When CuAuSn (space group F4̄3m, cubic) is calculated with r²SCAN (remark: without LO-TO splitting), the highest-frequency Γ mode without LO–TO splitting is 186 cm^-1.
We ran HISS on Zn2Cu (space group P4/nmm) (-3.6% biaxial strain in the (001) plane) and found that its calculated band gap E_g is 0.0 eV.
When wolframite InTaO₄ (+1% biaxial strain parallel to (001), zero out-of-plane strain) is calculated with PET-OMat-S (machine-learned potential) (remark: without LO-TO splitting), the highest-frequency Γ mode without LO–TO splitting is 763 cm^-1. In the lab, unstrained InTaO4 (P2/c) shows a highest zone-centre phonon of 829 cm⁻¹ (powder, Raman scattering).
When ordered PbS₀.₅Se₀.₂₅Te₀.₂₅ (space group I4̄m2, tetragonal) (at 1 gigapascals) is calculated with HISS, the calculated band gap E_g is 0.5 eV.
We ran HSE on SrH2CaO2BrCl (space group Cm) (on the lattice of SrH2PbO2BrCl) and found that its calculated minimum vertical band gap is 5.742 eV.
When Sc₂TeS₂ (space group Cc, monoclinic) is calculated with PET-OMAD-S (machine-learned potential), the mean atomic volume is 23 Å³ per atom.
We ran r²SCAN on Co4Si (space group I4/m) (-0.5% uniaxial strain along [001]) and found that its net spin moment is 1.3 μB/atom.
When YCoIn₅ (space group P4/mmm, tetragonal) is calculated with HSE, the density of states N(E) averaged over approximately E_F ± 0.2 eV is 0.303 states/eV per atom.
When pseudobrookite-type Al₂TiO₅ (-1% [001] uniaxial strain) is calculated with GGA-PBEsol, the calculated minimum vertical band gap is 3.267 eV.
When GaAl4N5 (space group Immm) is calculated with PET-OMat-S (machine-learned potential), the heat of formation is -1.0 eV per atom.
When TiNiAl2 (space group P4/mmm) is calculated with HSE, the density of states N(E) averaged over approximately E_F ± 0.2 eV is 0.378 states/eV per atom and the mean Fermi velocity ⟨v_F⟩ is 6.377 10⁵ m/s.
We ran GGA-PBEsol on Li₆BiSb (space group P4/mmm, tetragonal) (superlattice with 1/1 periodicity) and found that its mean atomic volume is 18 Å³ per atom.
When Sr₂AgAuCo₂Si₄ (space group C222, orthorhombic) is calculated with SevenNet-l3i5 (machine-learned potential), the polycrystalline shear modulus in the Voigt-Reuss-Hill approximation is 31.62 GPa, the Hill Young's modulus E_H is 84.45 GPa, the VRH Poisson's ratio is 0.336, the longitudinal sound speed in the polycrystalline material is 4.452 km s⁻¹, the transverse elastic wave velocity in the polycrystal is 2.215 km s⁻¹ and the Θ_D (elastic) is 280.8 K.
When TiP-type ZrAs (space group P63/mmc) (+5.4% shear strain between [11-20] and [0001]) is calculated with HSE12, the density of states N(E) averaged over approximately E_F ± 0.2 eV is 0.232 states/eV per atom.
We ran DFT-LDA on CuGaGe (space group F4̄3m, cubic) and found that its density of states N(E) averaged over approximately E_F ± 0.2 eV is 0.318 states/eV per atom and its mean Fermi velocity ⟨v_F⟩ is 11.11 10⁵ m/s.
When ordered Zr₀.₂₅Hf₀.₇₅C (space group Pmmm, orthorhombic) is calculated with HSE, the density of states N(E) averaged over approximately E_F ± 0.2 eV is 0.084 states/eV per atom.
When CaScZnGa (space group F4̄3m, cubic) is calculated with MACE-MPA-0 (machine-learned potential) (remark: without LO-TO splitting), the highest-frequency Γ mode without LO–TO splitting is 206 cm^-1.
When CdHg₂Se₂Te (space group Imm2, orthorhombic) is calculated with HSE, the calculated minimum vertical band gap is 0.264 eV.
We ran PBEsol+SOC on CoAl₄As₄Se (space group R3m, rhombohedral) and found that its density of states N(E) averaged over approximately E_F ± 0.2 eV is 0.243 states/eV per atom, its largest atomic spin magnetic moment is 2.153 μB and its maximum absolute site-resolved orbital moment m_orb is 0.204 μB.
When CsO₂F₂ (space group C2/m, monoclinic) is calculated with AM05, the lowest optical phonon frequency at Γ (imaginary shown as negative) is -43.84 cm^-1.
We ran PET-OMat-S (machine-learned potential) on MgLaZn2In (space group I-4m2) and found that its polycrystalline shear modulus in the Voigt-Reuss-Hill approximation is 26.27 GPa, its Hill Young's modulus E_H is 67.87 GPa, its C11 is 72.59 GPa, its C12 is 46.67 GPa, its C13 is 42.45 GPa and its C33 is 80.10 GPa.
When ordered CdSe₀.₈Te₀.₂ (space group I4/mmm, tetragonal) is calculated with GGA-PBEsol, the lowest optical phonon frequency at Γ (imaginary shown as negative) is 30.62 cm^-1.
We ran r²SCAN on MgSe (space group P42/mnm) (at 1.5 GPa) and found that its mean atomic volume is 26 Å³ per atom.
We ran GGA-PBEsol on CsOsF₆ (space group R3̄m, rhombohedral) (same cell size and shape as FrOsF₆) and found that its net spin moment is 0.4 μB/atom.